First-principles data

trigonal ScInAlN₃ (space group P3m1) by LDA → theoretical smallest direct gap 2.211 eV
rhombohedral magnesium hafnate (space group R3c) by HSE06 → theoretical smallest direct gap 6.943 eV
trigonal W₂Se₃Te (space group P3m1), (0001)-plane biaxial strain: -3% by evGW0@r²SCAN → theoretical smallest direct gap 1.826 eV
trigonal lutetium oxide (space group P3̄m1), pressurized to 8 GPa by HSE06 → theoretical smallest direct gap 5.850 eV [observed: Lu2O3 (cubic, Ia-3) at ambient pressure: band gap 5.8 eV]
CsCl2 (space group C2/m), on the lattice of CsBr2 by DD-r²SCANH → theoretical smallest direct gap 5.879 eV
CsNa2LaCl6 (space group R3), on the lattice of CsNa2YCl6 by HISS → theoretical smallest direct gap 7.247 eV
trigonal Cd₂HgZn₃Se₆ (space group P3m1) by ωB97X → theoretical smallest direct gap 5.408 eV
orthorhombic sodium bismuth titanate (space group Imm2), keeping the NaBiHf₂O₆ lattice by HSE06 → theoretical smallest direct gap 4.258 eV [observed: unstrained NaBiTi2O6 (alloy, R3c): band gap 3.26 eV (diffuse reflectance)]
PH4Br (space group P4/nmm) by DD-r²SCANH → theoretical smallest direct gap 6.665 eV
monoclinic Al₂SSe₂ (space group C2/m) by r2SCAN → theoretical smallest direct gap 1.694 eV
tetragonal GaAl₂P₃ (space group I4̄m2), (001)-plane biaxial strain: -1% by HSE06 → theoretical smallest direct gap 2.671 eV
rhombohedral InAlPAs (space group R3m), (0001)-plane biaxial strain: -0.5% by DSH → theoretical smallest direct gap 2.156 eV
MgBe2ZnS4 (space group P-42m), +1% biaxial strain in the (001) plane by GW (G₀W₀@HSE06) → theoretical smallest direct gap 4.970 eV
KAlTe2 (space group C2), on the lattice of KAlSe2 by HSE06 → theoretical smallest direct gap 2.474 eV
rhombohedral cesium iodate (space group R3m) by HSE06 (remark: doubtful: two programs disagree under PBEsol) → theoretical smallest direct gap 4.561 eV [observed: band gap 4.2 eV (powder)]
rhombohedral bismuth oxide (space group R3m) by HSE06+D3 (remark: doubtful: two programs disagree under rev-vdW-DF2) → theoretical smallest direct gap 3.792 eV [observed: Bi2O3 (β, tetragonal, P-421c): band gap 2.58 eV]
cubic RbNaO (space group F4̄3m) by MVS → theoretical smallest direct gap 2.571 eV
double perovskite LiBa₂O₆I by HSE06 → theoretical smallest direct gap 4.411 eV
MgBe3Se3Te (space group Pmm2) by HSE06 → theoretical smallest direct gap 2.927 eV
rhombohedral chromium(III) chloride (space group R3̄c), keeping the MoCl₃ lattice by HSE06 → theoretical smallest direct gap 2.974 eV, largest spin moment on one atom 2.914 μB [observed: CrCl3 (R-3): ordered moment 2.86 μB (for Cr, at 5.5 K, by neutron diffraction, on a single crystal); unstrained CrCl3 (monoclinic layered, C2/m): optical gap 3.1 eV (optical transmission)]
Cs4BaSr3Bi4 (space group I-42m) by r2SCAN → theoretical smallest direct gap 1.137 eV
zinc oxide by HSEsol → theoretical smallest direct gap 2.368 eV [observed: band gap 3.4 eV]
CdHgTe2 (space group P-4m2), at 8 GPa by r²SCAN+D4 → theoretical smallest direct gap 0.666 eV
cubic LiAg₃HfSe₄ (space group P4̄3m) by r2SCAN → theoretical smallest direct gap 1.951 eV
rhombohedral LaIrH₆ (space group R3̄m), (112̄0)-plane biaxial strain: +1.2% by LDA+SOC → theoretical smallest direct gap 2.634 eV
rhombohedral Sb₂Se₂Te (space group R3̄m) by HSE12s+SOC → theoretical smallest direct gap 0.461 eV
AgCuHgSiSe4 (space group I-4) by r2SCAN → theoretical smallest direct gap 0.171 eV
orthorhombic GaBNP (space group Pmc2₁), -3.6% strain applied along the [100] axis by GW (G₀W₀@r²SCAN) → theoretical smallest direct gap 1.450 eV
cubic magnesium telluride (space group F4̄3m) by HSE06 → theoretical smallest direct gap 3.277 eV [observed: band gap 3.5 eV (quoted in the Experimental column of Table 1)]
BaSrB2O5 (space group P1) by r²SCAN+D4 → theoretical smallest direct gap 4.856 eV
KInH2F4 (space group I422) by mBJ → theoretical smallest direct gap 5.098 eV
Ag2AcLaSe4 (space group P2/m) by PBEsol → theoretical smallest direct gap 1.737 eV